## AgBO2 [C2/c]
rVV10 results
calculated smallest direct gap: 1.595 eV

## CsRbLi4AsP [Pmm2]
DD-RSH-CAM results
calculated smallest direct gap: 1.813 eV

## BaSr₂Sb₂ [P3̄m1, #164]
GW (G₀W₀@r²SCAN) results
calculated smallest direct gap: 1.808 eV

## Sc₃AlN₄ [C2/m, #12]
DFT (r2SCAN) results
calculated smallest direct gap: 1.729 eV

## Ga5AsSb4 [Cm]
hybrid DFT (HSE06) results
calculated smallest direct gap: 0.676 eV
measured: GaAs0.2Sb0.8 (alloy, F-43m): band gap 0.68 eV (polycrystal, 300 K, optical)

## InAl₃PSb₃ [R3m, #160], [112̄0] axis strained uniaxially by -2%
DD-r²SCANH+SOC results
calculated smallest direct gap: 0.905 eV

## SiC [P6̄m2, #187], [112̄0] axis strained uniaxially by +1%
ωB97X results
calculated smallest direct gap: 7.290 eV
measured: unstrained SiC (cubic, F-43m): smallest direct gap 6.0 eV (300 K)

## InSbSe3 [Cmc21], +3% uniaxial strain along [100], other dimensions held
r²SCAN+D3(BJ) results
calculated smallest direct gap: 1.045 eV
measured: unstrained InSbSe3 (Pnma): band gap 0.92 eV (optical measurement)

## wurtzite BP [P63mc]
TASK results
calculated smallest direct gap: 2.812 eV
measured: BP (F-43m): smallest direct gap 4.25 eV (film, photo- and electroreflectance)

## InP [P4₂/mnm, #136]
hybrid DFT (HSE06) results
calculated smallest direct gap: 1.519 eV
measured: InP (zincblende, F-43m): band gap 1.34 eV (300 K, direct)

## wurtzite MgSe [P6₃mc, #186], (0001) plane strained biaxially by +2%, remaining dimensions unchanged
evGW0@PBEsol results
calculated smallest direct gap: 4.094 eV
measured: unstrained MgSe (zinc blende, F-43m): band gap 4.05 eV (300 K)

## Ba3CaTe4 [Cmmm], +2% biaxial strain in the (001) plane
r²SCAN0 results
calculated smallest direct gap: 3.169 eV

## Rh2O3(II)-type In₂O₃
DFT (r2SCAN) results
calculated smallest direct gap: 1.584 eV
measured: In2O3 (Ia-3): optical gap 3.75 eV (undoped)

## pyrite-type SnO2 [Pa-3], +1% uniaxial strain along [111]
GLLB-SC results
calculated smallest direct gap: 2.978 eV
measured: unstrained SnO2 (P42/mnm): band gap 3.6 eV (bulk)

## CsBaSrO₆I [R3, #146]
SCAN+rVV10 results
calculated smallest direct gap: 2.836 eV

## zinc-blende MnN
DFT (r2SCAN) results
calculated smallest direct gap: 0.568 eV